Computed values

## intermetallic AgCu11Al4 (space group P-4m2)
EAM (force field) results
remark: doubtful: it relaxed to a cell whose proportions differ from the given one's by over 8%; without LO-TO splitting
maximum zone-center phonon frequency (no LO-TO splitting): 291 cm^-1

## Cd2AsBr, sheet, +1.6% uniaxial strain in its plane, at right angles to a shortest lattice vector
r2SCAN results
remark: doubtful: the result may owe much to the strain of another method's geometry
ionisation energy: 4.51 eV

## PtPdGeSi (space group Pm)
PBEsol results
min. Si–1NN distance: 2.404 Å
first-shell Si bond distance (max.): 2.905 Å

## cesium arsenide (Cs3As) (space group Fm-3m), at p = 2 GPa
PBE results
cell volume per atom: 39.6 A^3/atom
observed: Cs3As (P63cm) at ambient pressure: volume = 46.77 Å³/atom (293 K, diffraction)

## lithium manganese chloride (Li2MnCl4) (space group Cmmm)
PBEsol results
remark: doubtful
average electron effective mass: 1.79 m_e

## ordered ZnS0.5Se0.5 (space group P-4m2)
GW (G₀W₀@PBE) results
calculated Eg (direct): 2.291 eV

## C2Si3 (space group Cm)
PBEsol results
calculated bandgap: 0.00 eV

## AlB3As4 (space group Amm2)
rVV10 results
average electron effective mass: 0.30 m_e

## Ba3Ge2 (space group P43212)
PET-OMAD-S (machine-learned potential) results
GH: 16.16 GPa
Young's modulus (Voigt–Reuss–Hill average): 41.13 GPa
c11: 49.95 GPa
c12: 15.86 GPa
c13: 20.82 GPa
c33: 58.50 GPa

## ordered Ge0.5Si0.5O2 (space group Pc), ε_biax = +3% in the (001) plane
CHGNet 0.3.0 (machine-learned potential) results
E_strained − E_unstrained: 4.531 meV atom⁻¹
avg. in-plane stress (+ = tension): 1.526 GPa

## WC-type TaN, ε_biax = +0.5% in the (0001) plane
PBEsol results
strain perpendicular to the (0001) plane: -0.185 %

## LaCuSn (space group P63/mmc)
WC results
remark: doubtful
D(E) averaged from about 0.2 eV below to about 0.2 eV above EF: 0.272 states/eV per atom